Computed values

According to DFT-r2SCAN, OsPt4 [R-3m] has a volume per atom of 15 Å3/atom.
According to revTPSS, Ca1 Ga1 Pd2 [P6₃/mmc] has a volume per atom of 19 Å3/atom.
At the DFT-PBEsol level, Cs1 Cu4 Se3 [P4/mmm] shows a volume per atom of 20 Å3/atom.
According to DFT-r2SCAN, Ge1 Pd1 Ti1 [P6̄2m] has a volume per atom of 16 Å3/atom. In the lab, Ge1 Pd1 Ti1 (P-62m) shows a volume of 15.52 Å³/atom (293 K, diffraction).
At the DFT-r2SCAN level, silver orthosilicate [P4₂/n] shows a volume per atom of 15 Å3/atom. As measured, it has a volume of 14.75 Å³/atom (diffraction).
According to DFT-r2SCAN, La5 S7 [C2/m] has a volume per atom of 27 Å3/atom.
According to DFT-PBEsol, B4 Cr3 [Immm] has a volume per atom of 8 Å3/atom. In the lab, it shows a volume of 8.20 Å³/atom (diffraction).
At the r2SCAN+rVV10 level, Ag2 Cd1 Se1 Si1 Te3 [Cm] shows a volume per atom of 29 Å3/atom.
At the r2SCAN+rVV10 level, As2 K2 Pd1 [Cmcm] shows a volume per atom of 27 Å3/atom.
At the r2SCAN+rVV10 level, half-Heusler YNiBi [F-43m] shows a volume per atom of 22 Å3/atom.
According to DFT-r2SCAN, Ca1 F6 Ir1 [R3̄] has a volume per atom of 15 Å3/atom.
According to DFT-r2SCAN, As2 Sc3 Te1 [C2/m] has a volume per atom of 22 Å3/atom.
According to DFT-r2SCAN, O3 Sn1 Zr1 [R3̄c] has a volume per atom of 14 Å3/atom.
At the DFT-r2SCAN level, As1 Eu2 I1 [R3̄m] shows a volume per atom of 33 Å3/atom.
According to r2SCAN+rVV10, Au1 In3 O6 [C2/m] has a volume per atom of 14 Å3/atom.
At the r2SCAN+D4 level, β-KrF2 [P42/mnm] shows a volume per atom of 20 Å3/atom.
At the r2SCAN+rVV10 level, cesium strontium iodide [Cmcm] shows a volume per atom of 47 Å3/atom.
At the DFT-r2SCAN level, Au1 Ca2 Zn3 [Cm] shows a volume per atom of 21 Å3/atom.
At the DFT-r2SCAN level, Mn2 Pd1 S4 [Fd3̄m] shows a volume per atom of 18 Å3/atom.
At the DFT-r2SCAN level, manganese(III) arsenate [P2₁/c] shows a volume per atom of 12 Å3/atom. Measurements on it find a volume of 11.89 Å³/atom (293 K, diffraction).
According to DFT-r2SCAN, Y2ZrO5 [P21/c] has a volume per atom of 13 Å3/atom.
At the r2SCAN+rVV10 level, rhombohedral antimony shows a volume per atom of 31 Å3/atom. Experiment gives Sb (R-3m) a volume of 30.20 Å³/atom (diffraction).
According to r2SCAN+U, melilite-type Ba₂CuGe₂O₇ has a volume per atom of 16 Å3/atom.
At the r2SCAN+rVV10 level, Ag2 Ba1 S4 Sn1 [I222] shows a volume per atom of 25 Å3/atom. Measurements on it find a volume of 24.78 Å³/atom (diffraction).
According to DFT-HSE06, orthorhombic Sr2Ge [Pnma] has a volume per atom of 34 Å3/atom. Measurements on Sr2Ge (Pnma) find a volume of 33.67 Å³/atom (diffraction).
According to DFT-r2SCAN, urea (CH4ON2) [P-421m] has a volume per atom of 9 Å3/atom. Measurements on it find a volume of 9.44 Å³/atom (diffraction).
According to r2SCANh, Dy2 Mn1 O6 Pd1 [P2₁/c] has a volume per atom of 11 Å3/atom.
At the DFT-HSE06 level, chalcopyrite copper aluminum telluride shows a volume per atom of 28 Å3/atom.
According to r2SCAN+D4, cadmium chloride hydroxide [P6₃mc] has a volume per atom of 15 Å3/atom. Experiment gives it a volume of 14.87 Å³/atom (diffraction).
According to DFT-r2SCAN, O4 Ru1 Y1 [P2₁/c] has a volume per atom of 12 Å3/atom.
According to r2SCAN+rVV10, Au3 In3 Pd2 [P6̄2m] has a volume per atom of 18 Å3/atom.
According to r2SCANh, Ga2 In1 Te3 [C2/m] has a volume per atom of 34 Å3/atom.